Computed values

* Mg₂InSbN₄ in Pmn2₁: DFT-r2SCAN lattice constant a 6.832 Å, lattice constant b 5.943 Å, lattice constant c 5.487 Å, density 5.087 g/cm³, mean distance to the nearest neighbour 2.037 Å, mean distance from In to its 4 nearest neighbours 2.169 Å
* Hf₂TiTe₆ in P-3m1: r2SCAN+D3(BJ) lattice constant a 3.909 Å, lattice constant c 20.04 Å, density 7.330 g/cm³, mean distance to the nearest neighbour 2.842 Å
* N₂S₃O in Cc, under 8 GPa pressure: r2SCAN+D3(BJ) lattice constant a 6.851 Å, lattice constant b 8.245 Å, lattice constant c 6.696 Å, density 2.775 g/cm³, mean distance to the nearest neighbour 1.545 Å, shortest distance from N to its first shell of neighbours 1.551 Å; vs experiment: N2S3O (Cc): a = 7.617, b = 9.23, c = 7.05 Å (93 K, X-ray diffraction, on the paper's own axes)
* MgLaZn₂In in I-4m2: DFT-r2SCAN lattice constant a 4.432 Å, lattice constant c 11.45 Å, density 6.037 g/cm³, mean distance to the nearest neighbour 2.751 Å
* ordered GaSe₀.₅S₀.₅ in P3m1: r2SCAN+D3(BJ) lattice constant a 3.668 Å, lattice constant c 15.79 Å, density 4.523 g/cm³, mean distance to the nearest neighbour 2.392 Å, shortest distance from Ga to its first shell of neighbours 2.353 Å, longest distance from Ga to its first shell of neighbours 2.432 Å
* WCo in Pmma, biaxially strained by +0.75% in the (001) plane: DFT-r2SCAN lattice constant a 4.295 Å, lattice constant b 2.661 Å, lattice constant c 4.527 Å, density 15.59 g/cm³, mean distance to the nearest neighbour 2.570 Å, shortest distance from W to its first shell of neighbours 2.570 Å
* Cu₂HgSnSTe₃ in Cm, under 1.5 GPa pressure: DFT-r2SCAN lattice constant a 8.522 Å, lattice constant b 8.550 Å, lattice constant c 7.286 Å, density 6.594 g/cm³, mean distance to the nearest neighbour 2.452 Å, shortest distance from Te to its first shell of neighbours 2.556 Å
* SiS in Cmc2₁: rVV10 lattice constant a 3.356 Å, lattice constant b 13.45 Å, lattice constant c 3.974 Å, density 2.227 g/cm³, mean distance to the nearest neighbour 2.180 Å, mean distance from Si to its 4 nearest neighbours 2.282 Å; vs experiment: SiS (phase not stated): density 1.853 g/cm³ (288 K)
* Cu2InGaSe2S2 in Fmm2: DFT-r2SCAN lattice constant a 7.823 Å, lattice constant b 7.907 Å, lattice constant c 11.08 Å, density 5.171 g/cm³, mean distance to the nearest neighbour 2.353 Å
* ordered CoNiAs₀.₂₅P₀.₇₅ in I4mm, under 5 GPa pressure: DFT-r2SCAN lattice constant a 4.876 Å, lattice constant c 11.11 Å, density 8.026 g/cm³, mean distance to the nearest neighbour 2.161 Å, shortest distance from As to its first shell of neighbours 2.197 Å, longest distance from As to its first shell of neighbours 2.516 Å
* AuAg₄ in I4/m, under 2.5 GPa pressure: DFT-r2SCAN lattice constant a 6.434 Å, lattice constant c 4.099 Å, density 12.30 g/cm³, mean distance to the nearest neighbour 2.874 Å, shortest distance from Ag to its first shell of neighbours 2.874 Å, longest distance from Ag to its first shell of neighbours 2.890 Å
* LuMoO₄Br in P-1, +1.6% uniaxial strain parallel to [001]: DFT-HSE06 lattice constant a 5.953 Å, lattice constant b 6.549 Å, lattice constant c 7.054 Å, density 5.616 g/cm³, mean distance to the nearest neighbour 1.979 Å, shortest distance from O to its first shell of neighbours 1.738 Å
* Ga2Al3Sb5 in R3m, at 4 GPa: DFT-r2SCAN lattice constant a 4.266 Å, lattice constant c 52.21 Å, density 5.020 g/cm³, mean distance to the nearest neighbour 2.608 Å, mean distance from the Sb site to its 4 nearest neighbours 2.612 Å
* Ti₃VCN₃ in Pmm2: DFT-r2SCAN lattice constant a 2.979 Å, lattice constant b 4.216 Å, lattice constant c 5.981 Å, density 5.495 g/cm³, mean distance to the nearest neighbour 2.084 Å
* Ga₂AlP₃ in I-4m2: DFT-r2SCAN lattice constant a 3.861 Å, lattice constant c 16.36 Å, density 3.533 g/cm³, mean distance to the nearest neighbour 2.362 Å
* LiBaScP₂ in I-4m2: DFT-r2SCAN lattice constant a 4.216 Å, lattice constant c 13.33 Å, density 3.521 g/cm³, mean distance to the nearest neighbour 2.749 Å